Calculated properties

compound	symmetry	system	theory	remark	result	experimental value
NbWMoC3	Amm2, No. 38	(010) face, 4.4 Å film	PET-OMat-S (machine-learned potential)	-	surface energy σ 3.16 J/m2	-
LaI2	I4/mmm	sheet, 2 layers	revPBE	-	work function 3.91 eV	-
rock-salt ScN	Fm-3m	-	DFT-LDA	-	density of states within about 0.2 eV of the Fermi energy 0.034 states/eV per atom	-
InGaP2	P3m1	(11-20) surface, 6.0 Å film	r2SCAN meta-GGA	-	E_vac − E_CBM 4.39 eV	-
Cu3Au-type MnPt3	-	(111) face, 4.5 Å film	DFT (PBE)	doubtful	magnetic moment 1.20 Bohr magnetons per atom	-
CoPdGe2	P2_1, No. 4	(001) face, 9.7 Å film	DFT (PBEsol)	-	surface energy σ 0.87 J/m2	-
Al2S3	R-3c, No. 167	neutral sulfur-on-aluminum antisite defect (S_Al), 30-atom cell, S-rich	r2SCAN meta-GGA	doubtful: it includes the strain energy of another functional's geometry	defect formation enthalpy ΔHf 2.73 eV	-
WNbSi4	-	(001) film, about 12 Å thick, with As for the outermost Si	SCAN	-	density of states within about 0.2 eV of the Fermi energy 0.425 states/eV per atom	-
hexagonal ZnTiO3	-	(10-11) face, 8.4 Å film	MACE-MPA-0 (machine-learned potential)	-	surface energy σ 0.93 J/m2	-
B1 InN	-	(110) face, 6.6 Å film	r2SCAN meta-GGA	-	density of states within about 0.2 eV of the Fermi energy 0.161 states/eV per atom	-
Zn4SSeTe2	P3m1	-	Stillinger-Weber (force field)	-	V/N 24.9 Å³ per atom	-
LiBO2	I-42d	-	DFT (PBEsol)	-	unit-cell parameter a 4.192 angstrom; cell length c 6.531 angstrom	a = 4.196, c = 6.511 Å (X-ray diffraction)
KNaTe	F-43m, No. 216	-	DFT-LDA	-	V/N 36.0 Å³ per atom	KNaTe (Pnma): volume 33.78 Å³/atom (diffraction)
CdS	I-4m2, No. 119	manganese substitutional on cadmium (Mn_Cd), under +2% of biaxial strain in the (001) plane, 25% Mn	r2SCAN meta-GGA	-	total spin magnetic moment of the cell 5 μ_B; largest on-site spin moment 4.384 μ_B	-
ullmannite-type PdSbS	P213	(001) surface, 6.3 Å film	DFT (PBE)	-	density of states within about 0.2 eV of the Fermi energy 0.504 states/eV per atom	-
BiSb	R3m, No. 160	(11-20) face, 11.2 Å film	DFT (PBE)	-	mean distance to the closest neighbouring atom 2.931 angstrom; film thickness (nucleus to nucleus) 8.684 angstrom; shortest interatomic contact 2.832 angstrom	-